Within SevenNet-0 (machine-learned potential), the point defect Mo_Re in W6Re [P-1] (on 1 of 4 sublattice sites) is found to have a substitution energy of 0.34 eV.
Within DFT (PBE), WN (tungsten mononitride) [P63mc] is found to have a density of states within about 0.4 eV of the Fermi level of 0.682 states/eV per atom.
TaNbN2 [Pmm2] was studied in DFT (PBEsol), where its bulk modulus equals 351 GPa.
Within LAK, the point defect In_Sn in α-tin monoxide (x_In = 12.5%) is found to have a density of states within about 0.4 eV of the Fermi level of 0.103 states/eV per atom.
Within PET-MAD-S 1.6 (machine-learned potential), Si5Ge3Sn2 [Imm2] is found to have a shear modulus (Hill average) of 39.84 GPa and a Young's modulus (Hill average) of 100.2 GPa.
Within DFT (PBEsol), the point defect O_N in B2NAs [C2/m] (25% O-doped, at a (010) biaxial strain of +3% (ordered structure's axes)) is found to have a lattice constant a of 13.19 Å, a lattice constant b of 2.611 Å, a lattice constant c of 5.507 Å, a mean distance from the doped site to its 3 nearest neighbours of 1.563 Å and a change in volume per atom of 0.950 %.
rock-salt titanium nitride(001) (10.6-Å-thick slab) was studied in DFT (PBE), where its mean distance to the nearest neighbour equals 2.079 Å, its distance between the film's outermost nuclei equals 8.617 Å and its shortest distance between two atoms equals 2.007 Å.
Within DFT (PBE), B1 indium nitride(110) (6.6-Å-thick slab) is found to have a work function of 4.59 eV.
Sr2LaTaAs4(100) [C2/m] (7.1-Å-thick slab) was studied in vdW-DF2, where its density of states within about 0.2 eV of the Fermi level equals 0.518 states/eV per atom.
A (110) slab of CaHF (calcium hydride fluoride) [F-43m] (5.7-Å-thick slab) was studied in PBE+D3(BJ), where its electron affinity equals 0.68 eV.
Within DFT-LDA, BiSb7Te12 [R3m] is found to have a formation energy of -0.14 eV per atom.
Within LAK, the neutral point defect Cd_i in Cd2SSe [P3m1] (36 atoms/cell) is found to have a calculated widest gap near the Fermi level of 1.169 eV and a calculated gap between filled and empty levels of 0.281 eV.
CoNiRu(010) [Imm2] (8.8-Å-thick slab) was studied in DFT (PBEsol), where its mean distance to the nearest neighbour equals 2.434 Å, its distance between the film's outermost nuclei equals 7.008 Å and its shortest distance between two atoms equals 2.394 Å.
Within DFT (PBE), KNbO3 (potassium niobate) [R-3] is found to have a volume of 15.7 Å³ per atom. Experiment gives KNbO3 (P4mm) a volume of 12.98 Å³/atom (diffraction).
A sheet of rhombohedral Bi2Se3 [R-3m] (1 layer) was studied in optB88-vdW, where its electron affinity equals 5.22 eV.
InAlPSb [Pmm2] was studied in DFT (PBEsol), where its lattice constant a equals 4.203 Å, its lattice constant b equals 4.270 Å and its lattice constant c equals 6.011 Å.